DFT results

Ca [Im-3m]; phonons alone in r²SCAN, at 300 K; electron λ_mfp (300 K, r2SCAN, any SOC correction applied) 15.7 nm; intrinsic (phonon-limited) resistivity ρ_e-ph at room temperature (r²SCAN plus SOC correction, if any) 9.06 μΩ-cm
tetragonal WGe₂ (tungsten germanide) [I4/mmm]; r²SCAN, for the best-conducting or the mean polarisation (remark: above a zero of ε1 at 0.60 eV that is too damped to count); lowest plasmon energy for the electric field along the most conductive direction or averaged over directions 20.43 eV
orthorhombic AsO₅Ta [Cmc2₁]; r2SCAN; theoretical density 5.11 g cm⁻³; energy relative to the most stable decomposition products -60 meV atom⁻¹; crystal binding energy relative to isolated atoms 5.80 eV per atom
tetragonal As₂CuGa₃Se₂ [P-4m2]; HISS; calculated electronic band gap at the HISS level 1.38 eV; calculated smallest vertical gap relative to the band gap E_g, both from HISS 0.00 eV
cubic NaSbTe₂ [Fd-3m]; r²SCAN+rVV10; V/N 30.9 Å³ per atom
orthorhombic Y₁₁Fe₁₂C₁₈ (yttrium iron carbide) [Pmm2]; r2SCAN; heat of formation -0.12 eV per atom
tetragonal As₄GaLiSi₂ [I-42m], (100) facet; r2SCAN (remark: may be polar); γ_surf 1.01 J m-2
monoclinic InLiN₄WZn [Pc]; HSE06; calculated bandgap energy 3.45 eV
hexagonal ReOs₃B₄ (rhenium osmium boride) [P-6m2]; r2SCAN; electrical resistivity of a square nanowire 8 nm wide at room temperature (r2SCAN) 14.5 μΩ-cm
orthorhombic Al₂Bi₂KNaSb₆ [Pmn2₁]; r²SCAN+rVV10; heat of formation -0.26 eV per atom
rhombohedral BaPbTi₂O₆ (barium lead titanium oxide) [R3m]; r²SCANh; ε_∞ 5.61; lowest optical phonon frequency ω_opt(Γ) 47 1/cm; highest zone-centre vibrational frequency including the LO shift 815 1/cm
trigonal Ge₃N₅Nb [P-3m1]; r2SCAN; V/N 12.3 Å³ per atom
Ra2GeO4 [Pnma]; r2SCAN; shear modulus 23 GPa; Young's modulus 62 GPa
spinel Fe₂O₄Zn [Fd-3m]; r²SCAN+U (remark: without LO-TO splitting); ω_max(Γ) 662 1/cm; vs experimental value: highest zone-centre phonon = 647 cm⁻¹ (spinel, 300 K, Raman spectroscopy)
rhombohedral intermetallic Ti₄Mo₃ [R-3]; r2SCAN; heat of formation -0.08 eV per atom
rhombohedral Ge₂SSe [R3m]; r²SCAN+rVV10; heat of formation -0.25 eV per atom
tetragonal Ta₄WSi₃ (tantalum tungsten silicide) [I4/mcm]; r²SCAN, harmonic; r2SCAN-calculated lowest optical vibrational frequency at Γ (minus sign for imaginary modes) 52 1/cm; largest vibrational wavenumber at the Brillouin-zone centre (r2SCAN, LO shift omitted) 488 1/cm; lowest r2SCAN phonon frequency at zone-boundary points q = G/2 (negative if imaginary) 55 1/cm; r2SCAN most negative phonon frequency (0 if no imaginary modes) 0 1/cm; highest phonon frequency calculated with r2SCAN 488 1/cm; average phonon frequency ⟨ω⟩ calculated with r2SCAN 226 1/cm
CuTcO4 [Cmcm], temperature: 600, bands: hse06, carriers: holes, doping: 19; perturbation theory (r²SCAN+U); high-frequency dielectric constant used as input to AMSET 7.3
trigonal B₄N₄Zn [P-3m1]; r²SCAN+rVV10; bulk modulus K 128 GPa
tetragonal intermetallic Cu₅AgBe₃Al [P4mm], spin-orbit: if heavy; isotropic Eliashberg theory in r²SCAN; superconducting critical temperature T_c (isotropic Migdal–Eliashberg, r2SCAN, with any spin–orbit coupling correction) 0.0 K
orthorhombic InAlF₄ (indium aluminum fluoride) [Ima2]; PBE0; V/N 14.2 Å³ per atom
orthorhombic TaO₂ (tantalum oxide) [Pca2₁]; r2SCAN (remark: the magnetic order is undecided); magnetization M 0.00 μB/atom
tetragonal As₄CuGaSi₂ [I-4]; r²SCAN+rVV10; shear modulus 51 GPa; Young's modulus 128 GPa
Ni3Be2Si2 [R-3m], (01-18) surface, no spin; r2SCAN; E_vac − E_F 5.10 eV
Mg2AlO2(BO3) [Pbam], temperature: 300; r2SCAN; largest principal value of the r2SCAN BTE lattice thermal conductivity tensor at room temperature 29.05 W/(m·K); direction-averaged phonon thermal conductivity of the isotopically pure crystal at room temperature from the Boltzmann transport equation with r2SCAN 19.66 W/(m·K); Γ_4ph/Γ_total of heat-carrying phonons at room temperature (r2SCAN, BTE) 5.0 %; Λ_50 at room temperature (phonon BTE, r2SCAN) 31.4 nm; κ_L along a at room temperature (BTE, r2SCAN) 16.23 W/(m·K); b-axis lattice thermal conductivity at room temperature from the Boltzmann transport equation with r2SCAN 12.14 W/(m·K)
hexagonal BSc₂SeSi [P-6m2], (11-20) facet; r2SCAN; E_vac − E_F 3.91 eV
monoclinic NaAu₃Hf₂O₆ (sodium gold hafnium oxide) [C2/m]; r2SCAN; bulk modulus K 112 GPa
Ga2Te5 [P21/c]; HSE06; calculated bandgap energy 1.23 eV; vs experimental value: Ga2Te5 (I4/m): smallest direct gap = 1.36 eV (film, optical absorption corrected for scattering)
trigonal Bi₂Co₃LiSnZr₃ [P3m1], (10-13) facet, NM calculation; r²SCAN+rVV10 (remark: may be polar); γ_surf 1.89 J m-2
Cu6AlSi [Pmm2], (201) surface; r2SCAN; γ_surf 1.33 J m-2
trigonal Ba₂HgF₆ (barium mercury fluoride) [P-3m1], (10-11) facet; r2SCAN (remark: perhaps lowered by a distortion); γ_surf 0.35 J m-2
hexagonal MgTa₃N₄ (magnesium tantalum nitride) [P6₃/mmc], start: r²SCAN; G0W0@r²SCAN; τ_e at 2 eV (G₀W₀) 8.6 fs; λ_IMFP of electrons at an energy of 2 eV (G0W0) 4.3 nm; G0W0 hole lifetime at 2 eV 2.9 fs; G0W0 hole inelastic mean free path at 2 eV 0.6 nm; λ_IMFP of electrons at an energy of 5 eV (G0W0) 0.8 nm